DFT results

Compound	Symmetry	System	Theory	Volume [Å³/atom]	observed
monoclinic ordered Ge0.5Si2.5N4	Pm, No. 6	-3% uniaxial strain parallel to [010]	GFN1-xTB (tight binding)	11	-
cubic ordered Mg0.75Zn0.25Se	Pm-3m, No. 221	-	r2SCAN meta-GGA	20	-
HfZrMo2N4	Pmm2	Pmm2 order with 46% unlike pairs	PET-OMat-S (machine-learned potential)	11	-
tetragonal rubidium lithium sulfide (RbLiS)	P4/nmm, No. 129	-	RPBE	26	volume = 23.67 Å³/atom (diffraction)
MgCdTe2	I-42d	-	PET-OMAD-S (machine-learned potential)	34	-
orthorhombic intermetallic TiNb	Pmmn, No. 59	-	PET-MAD-S 1.6 (machine-learned potential)	18	-
Sc2InAl2N5	I4/mmm	-	MACE-MPA-0+D3(BJ) (machine-learned potential)	11	-
MgZnSSe	Pmm2	+2% uniaxial strain along [001]	DFT (PBE)	23	-